First-principles data

compound, space group, system, experiment, method, remark, result
V6Cr4MoIn, Immm, -, -, GGA-PBEsol, -, mean density of states in a window of roughly ±0.4 eV centred on E_F 0.875 states/eV per atom; G_VRH 61.80 GPa; aggregate Young's modulus Y (VRH) 169.0 GPa; highest zone-center phonon frequency of the computed cell 320.9 cm^-1; mixing enthalpy with respect to Immm V6Cr5In and Immm V6Mo5In 13.60 meV atom⁻¹; Poisson's ratio from the Hill-averaged bulk and shear moduli 0.367
ordered Ba0.5Sr0.25Ca0.25S, P2/m, -, -, GGA-PBEsol, doubtful, electron effective mass m* 0.42 m0
PtSbTe(001) surface, P213, film 9.8 angstroms in thickness, -, HSE, -, mean density of states in a window of roughly ±0.2 eV centred on E_F 0.308 states/eV per atom
HfNbAg, -, "(100) film, ~8 Å thick, outermost Ag replaced by Cu", -, GGA-PBEsol, -, calculated VBM–CBM gap 0.00 eV
Pb5CdS3Se3, Pmm2, "neutral Cd interstitial, 24-atom cell", -, r²SCAN, -, calculated energy gap between occupied and unoccupied states 0.015 eV
Fe2RhAu5Al4, I4/mmm, -, -, GGA-PBEsol, -, mean density of states in a window of roughly ±0.4 eV centred on E_F 0.545 states/eV per atom; spin polarization near the Fermi level -44.39 %; maximum spin magnetic moment on a single atom 2.845 μ_B
BaSiTe3(100) surface, P-1, film 5.6 angstroms in thickness, -, r²SCAN, -, surface formation energy 0.11 J/m^2
ordered Hf0.125Zr0.875N, P-6m2, -, -, HSE, -, formation energy from the elements -1.81 eV/atom
Mg4AgIn5, P4/mmm, "neutral In vacancy (site 3 of 3), 40-site supercell, all Δμ = 0 relative to the elemental phases", -, r²SCAN+D3(BJ)-ATM, doubtful: it includes the strain energy of another functional's geometry, formation energy E_f 1.18 eV
MgPtAgGa(110) surface, F-43m, film 4.5 angstroms in thickness, -, HSE, -, workfunction 3.63 eV
NaCa3Bi2H, Immm, -, -, HSE, doubtful: it includes the strain energy of another functional's geometry, formation energy from the elements -0.85 eV/atom
Sc3NiAl3Si2(10-10) surface, P-62m, film 17.0 angstroms in thickness, -, PET-OMat-S (machine-learned potential), -, surface formation energy 1.35 J/m^2
ordered Mg0.2Hg0.8S0.8Se0.2, Imm2, -, -, HSE, -, calculated VBM–CBM gap 0.74 eV
AgTlGeF6, F-43m, "vanadium at the Ge position, on 1 of 4 sublattice sites", -, DFT-LDA, doubtful: it includes the strain energy of another functional's geometry, energy of substitution -1.60 eV
ordered InSe0.5S0.5(110) surface, Pmn21, film 3.8 angstroms in thickness, -, r²SCAN+D4, -, surface formation energy 0.29 J/m^2
Tl2SnTe5, Fmmm, "neutral Tl on the Te site (site 2 of 4), 32-site supercell, all Δμ = 0 relative to the elemental phases", -, r²SCAN+SOC, doubtful: it includes the strain energy of another functional's geometry, formation energy E_f 0.02 eV
InSn, I41/amd, "(110) surface, 8.6 Å film", -, PET-OMat-S (machine-learned potential), -, surface formation energy 0.33 J/m^2
Ti6C2N, P42/mnm, -, -, N12, -, mean density of states in a window of roughly ±0.4 eV centred on E_F 0.630 states/eV per atom
SrO3, Aea2, "(100) surface, 11.7 Å film", -, r²SCAN, -, surface formation energy 0.55 J/m^2
ordered Rb0.5K1.5NaAs, P3m1, "neutral Na vacancy (site 2 of 2), 32-site supercell, all Δμ = 0 relative to the elemental phases", -, PET-OMat-S (machine-learned potential), -, formation energy E_f 1.01 eV
Fe4PdNi7, P-1, "neutral Ni vacancy (site 1 of 4), 24-atom cell", -, r²SCAN, -, mean density of states in a window of roughly ±0.4 eV centred on E_F 0.774 states/eV per atom; spin polarization near the Fermi level -62.93 %; M_tot per cell 33.95 μ_B; maximum spin magnetic moment on a single atom 3.150 μ_B
TaRuFeAl, F-43m, -, -, PET-OMat-S+D3(BJ) (machine-learned potential), -, G_VRH 134.8 GPa; aggregate Young's modulus Y (VRH) 339.9 GPa; C11 420.9 GPa; C12 144.9 GPa; C44 132.7 GPa; Poisson's ratio from the Hill-averaged bulk and shear moduli 0.261
ordered Cd0.75Zn0.25O, Pmn21, -, "Cd0.75Zn0.25O (alloy, Fm-3m): optical gap 2.8 eV", HSE, -, calculated largest E_g near the Fermi energy 1.319 eV; calculated energy gap between occupied and unoccupied states 1.319 eV
Ti3InN, C2/m, "Pb at the In position, on 1 of 6 sublattice sites", -, DFT-LDA, doubtful: it includes the strain energy of another functional's geometry, energy of substitution 0.24 eV
ordered Cd0.5Zn0.5O(010) surface, Cmc21, film 12.6 angstroms in thickness, -, HSEsol, -, calculated smallest valence-to-conduction band gap at the same k-point 1.236 eV
CsInBr2(001) surface, C2/c, film 6.7 angstroms in thickness, -, HSE, -, E_vac − E_VBM 4.73 eV
Tl3PO4, P63, "As at the P position, on 1 of 4 sublattice sites", -, GGA-PBEsol, -, energy of substitution 3.84 eV
In5AlAs2Sb4, P1, "neutral As-on-Sb antisite (site 4 of 4), 36-atom cell", -, HISS, -, calculated largest E_g near the Fermi energy 0.474 eV; calculated energy gap between occupied and unoccupied states 0.474 eV
Y8As4PSe3, R-3m, "neutral Se on the As site (site 2 of 2), 32-site supercell, all Δμ = 0 relative to the elemental phases", -, optPBE-vdW, doubtful: it includes the strain energy of another functional's geometry, formation energy E_f -0.37 eV
ordered In0.5Ga0.5S0.75Te0.25, Pm, "Mg at the In position (6-fold site), on 1 of 8 sublattice sites", -, HSE, doubtful: it includes the strain energy of another functional's geometry, energy of substitution -0.05 eV
4Ha-NbSe2, -, -, -, r²SCAN, -, mean density of states in a window of roughly ±0.4 eV centred on E_F 0.721 states/eV per atom
W2Fe3P, P63/mmc, "Te at the P position, on 1 of 6 sublattice sites", -, r²SCAN, -, mean density of states in a window of roughly ±0.4 eV centred on E_F 0.784 states/eV per atom; spin polarization near the Fermi level -18.16 %; M_tot per cell 39.47 μ_B; maximum spin magnetic moment on a single atom 2.239 μ_B